Calculated properties

| Crystal | Space group | Theory | Remark | Result | experiment |
|---|---|---|---|---|---|
| skutterudite PrRu4P12 | - | vdW-DF-cx | - | formation enthalpy -0.72 eV per atom | - |
| rhombohedral Bi2MnTe4 | R-3m, No. 166 | vdW-DF3-opt2 | - | spin magnetic moment of Mn 4.19 μB | ordered moment 4.04 μB (for Mn, 10 K, neutron powder diffraction) |
| zinc-blende HgSe | F-43m, No. 216 | PBE0 | - | a-axis length 6.174 Å | a = 6.084 Å (cubic) |
| orthorhombic Eu3In2P4 | Pnnm, No. 58 | vdW-DF-cx | - | average volume per atom 23.9 Å^3/atom | volume 25.59 Å³/atom (90 K, diffraction) |
| orthorhombic As2O5 | P212121, No. 19 | HSEsol | - | computed minimum direct energy gap 3.99 eV | - |
| C11b WSi2 | - | vdW-DF2 | - | a-axis length 3.297 Å; lattice parameter c 7.987 Å | a = 3.211 Å (tetragonal) |
| pyrochlore La2Hf2O7 | - | HSEsol | the highest of several | ω_LO(q → 0) 667 cm^-1 | - |
| cubic BN | F-43m, No. 216 | revPBE+D3 | - | static dielectric constant 6.9 | static permittivity 7.1 (zincblende) |